DFT results

[DFT-PBE] CsLiWO4 (F-43m): Poisson's ratio ν_H in the Hill approximation = 0.330, v_L (polycrystal) = 3.429 km s⁻¹, polycrystalline shear wave velocity = 1.727 km s⁻¹, Debye temperature Θ_D from the average sound velocity = 204.7 K
[DFT-PBE] rock-salt HfC (Fm-3m): Poisson's ratio ν_H in the Hill approximation = 0.191, v_L (polycrystal) = 6.210 km s⁻¹, polycrystalline shear wave velocity = 3.837 km s⁻¹, Debye temperature Θ_D from the average sound velocity = 543.2 K; vs experimental value: Poisson's ratio 0.17 (298 K, approximate value), Debye temperature 549 K (calorimetric, per gram-atom of alloy, low-temperature heat capacity)
[DFT-r2SCAN] vacancy-ordered double perovskite Cs2WCl6: Poisson's ratio ν_H in the Hill approximation = 0.285, v_L (polycrystal) = 2.283 km s⁻¹, polycrystalline shear wave velocity = 1.252 km s⁻¹, Debye temperature Θ_D from the average sound velocity = 133.2 K
[DFT-PBE] Li3NbS4 (P-43m): Poisson's ratio ν_H in the Hill approximation = 0.244, v_L (polycrystal) = 3.279 km s⁻¹, polycrystalline shear wave velocity = 1.909 km s⁻¹, Debye temperature Θ_D from the average sound velocity = 205.1 K
[DFT-PBE] alpha-Sn, 3 GPa: Poisson's ratio ν_H in the Hill approximation = 0.320, v_L (polycrystal) = 3.669 km s⁻¹, polycrystalline shear wave velocity = 1.889 km s⁻¹, Debye temperature Θ_D from the average sound velocity = 193.9 K; vs experimental value: Sn (I41/amd) at ambient pressure: Poisson's ratio 0.33 (293 K, annealed), longitudinal speed of sound 3.32 km/s (298 K), transverse speed of sound 1.67 km/s (293 K, isotropic solid); Sn (gray, Fd-3m) at ambient pressure: Debye temperature 210 K (calorimetric, low-temperature limit)
[DFT-PBEsol] cubic CsSnBr3 (Pm-3m): Poisson's ratio ν_H in the Hill approximation = 0.317, v_L (polycrystal) = 2.884 km s⁻¹, polycrystalline shear wave velocity = 1.492 km s⁻¹, Debye temperature Θ_D from the average sound velocity = 147.1 K
[DFT-PBEsol] ordered Sc0.25In0.75N (Pm-3m): Poisson's ratio ν_H in the Hill approximation = 0.246, v_L (polycrystal) = 6.511 km s⁻¹, polycrystalline shear wave velocity = 3.780 km s⁻¹, Debye temperature Θ_D from the average sound velocity = 538.5 K
[PBE+D3] CdSe (Fm-3m): Poisson's ratio ν_H in the Hill approximation = 0.292, v_L (polycrystal) = 4.069 km s⁻¹, polycrystalline shear wave velocity = 2.205 km s⁻¹, Debye temperature Θ_D from the average sound velocity = 257.5 K; vs experimental value: CdSe (P63mc): Poisson's ratio 0.37, longitudinal speed of sound 3.63 km/s, transverse speed of sound 1.622 km/s (polycrystal, 295 K, ultrasonic pulse-echo), Debye temperature 180 K
[DFT (LDA)] CsI (Pm-3m), at the lattice parameters of TlI: Poisson's ratio ν_H in the Hill approximation = 0.310, v_L (polycrystal) = 3.549 km s⁻¹, polycrystalline shear wave velocity = 1.863 km s⁻¹, Debye temperature Θ_D from the average sound velocity = 192.1 K; vs experimental value: unstrained CsI (CsCl structure, Pm-3m): transverse speed of sound 1.267 km/s (polycrystal, derived from elastic constants and density, VRH average); unstrained CsI (CsCl type, Pm-3m): Poisson's ratio 0.26, longitudinal speed of sound 2.225 km/s (286 K, Hill average of single-crystal elastic constants, ultrasonic pulse), Debye temperature 127 K (298 K)
[DFT-PBEsol] rock-salt NbN: Poisson's ratio ν_H in the Hill approximation = 0.319, v_L (polycrystal) = 7.836 km s⁻¹, polycrystalline shear wave velocity = 4.039 km s⁻¹, Debye temperature Θ_D from the average sound velocity = 616.0 K; vs experimental value: Poisson's ratio 0.26 (sound velocity), Debye temperature 363 K (calorimetric, heat capacity); NbN (hexagonal epsilon-NbN, P63/mmc): longitudinal speed of sound 8.77 km/s (ceramic, 300 K, ultrasonic interferometry), transverse speed of sound 4.91 km/s (ceramic, 300 K, ultrasonic interferometry)
[DFT-PBEsol] zinc-blende MgSe, at the lattice parameters of AgSe: Poisson's ratio ν_H in the Hill approximation = 0.393, v_L (polycrystal) = 4.707 km s⁻¹, polycrystalline shear wave velocity = 1.975 km s⁻¹, Debye temperature Θ_D from the average sound velocity = 227.7 K
[DFT (LDA)] Si: Poisson's ratio ν_H in the Hill approximation = 0.223, empirically predicted hardness H_V = 9.942 GPa, v_L (polycrystal) = 8.798 km s⁻¹, polycrystalline shear wave velocity = 5.256 km s⁻¹, Debye temperature Θ_D from the average sound velocity = 642.7 K; vs experimental value: Poisson's ratio 0.28 (298 K), Knoop hardness 1150 kgf/mm² (diamond, 300 K), longitudinal speed of sound 8.43 km/s (approximate, anisotropic), transverse speed of sound 5.34 km/s, Debye temperature 658 K (diamond, below 4 K)
[revPBE] cubic BaZrO3: Poisson's ratio ν_H in the Hill approximation = 0.235, v_L (polycrystal) = 6.601 km s⁻¹, polycrystalline shear wave velocity = 3.883 km s⁻¹, Debye temperature Θ_D from the average sound velocity = 514.8 K; vs experimental value: Poisson's ratio 0.237 (polycrystal, 96% dense, 298 K), Debye temperature 544 K (from elastic constants, ultrasonic pulse echo)
[r²SCAN+rVV10] rock-salt SnSb (Fm-3m): Poisson's ratio ν_H in the Hill approximation = 0.281, v_L (polycrystal) = 3.839 km s⁻¹, polycrystalline shear wave velocity = 2.117 km s⁻¹, Debye temperature Θ_D from the average sound velocity = 229.8 K; vs experimental value: SnSb (rhombohedral, incommensurately modulated superlattice, R-3m): Debye temperature 208 K (calorimetric, specific heat)
[r²SCAN+rVV10] BaSrTi2O6 (Fm-3m): Poisson's ratio ν_H in the Hill approximation = 0.232, v_L (polycrystal) = 7.920 km s⁻¹, polycrystalline shear wave velocity = 4.677 km s⁻¹, Debye temperature Θ_D from the average sound velocity = 668.4 K
[DFT-r2SCAN] LaB6 (Pm-3m): Poisson's ratio ν_H in the Hill approximation = 0.190, v_L (polycrystal) = 8.819 km s⁻¹, polycrystalline shear wave velocity = 5.455 km s⁻¹, Debye temperature Θ_D from the average sound velocity = 825.0 K; vs experimental value: Poisson's ratio 0.2, Debye temperature 468 K (from resistivity below 300 K, all phonon modes considered)
[AM05] GaAs: Poisson's ratio ν_H in the Hill approximation = 0.234, empirically predicted hardness H_V = 6.618 GPa, v_L (polycrystal) = 4.888 km s⁻¹, polycrystalline shear wave velocity = 2.882 km s⁻¹, Debye temperature Θ_D from the average sound velocity = 335.5 K; vs experimental value: Poisson's ratio 0.244 (isotropic average of measured elastic constants), Vickers hardness 6.8 GPa (load 0.5 N, 295 K), longitudinal speed of sound 5.2 km/s (cubic), transverse speed of sound 3.35 km/s (300 K), Debye temperature 344 K (zincblende, 300 K)
[DFT-PBE] CsBaI3 (Pm-3m), at the lattice parameters of CsPbI3: Poisson's ratio ν_H in the Hill approximation = 0.380
[DFT-PBEsol] Sr2CaMoO6 (Fm-3m): Poisson's ratio ν_H in the Hill approximation = 0.363, v_L (polycrystal) = 6.038 km s⁻¹, polycrystalline shear wave velocity = 2.798 km s⁻¹, Debye temperature Θ_D from the average sound velocity = 390.2 K
[r²SCAN+D3(BJ)] SnCl4 (P-43m): Poisson's ratio ν_H in the Hill approximation = 0.218
[rev-vdW-DF2] AgCl (F-43m): Poisson's ratio ν_H in the Hill approximation = 0.493, v_L (polycrystal) = 2.788 km s⁻¹, polycrystalline shear wave velocity = 0.335 km s⁻¹, Debye temperature Θ_D from the average sound velocity = 38.00 K; vs experimental value: AgCl (Fm-3m): Debye temperature 180 K (calorimetric, fit at T near theta/2); AgCl (cerargyrite, Fm-3m): Poisson's ratio 0.41; AgCl (rock salt, Fm-3m): longitudinal speed of sound 3.132 km/s (293 K, Hill average of single-crystal constants, ultrasonic pulse), transverse speed of sound 1.206 km/s (300 K, Hill average of single-crystal constants, ultrasonic pulse)
[DFT-PBE] ordered Hf0.75Ti0.25N (Pm-3m): Poisson's ratio ν_H in the Hill approximation = 0.245, v_L (polycrystal) = 6.428 km s⁻¹, polycrystalline shear wave velocity = 3.735 km s⁻¹, Debye temperature Θ_D from the average sound velocity = 552.7 K
[DFT-PBEsol] cubic KCdF3 (Pm-3m): Poisson's ratio ν_H in the Hill approximation = 0.345, v_L (polycrystal) = 4.750 km s⁻¹, polycrystalline shear wave velocity = 2.308 km s⁻¹, Debye temperature Θ_D from the average sound velocity = 301.5 K
[DFT-PBE] Sr6N2BiSb (Fm-3m): Poisson's ratio ν_H in the Hill approximation = 0.173, v_L (polycrystal) = 4.299 km s⁻¹, polycrystalline shear wave velocity = 2.703 km s⁻¹, Debye temperature Θ_D from the average sound velocity = 289.3 K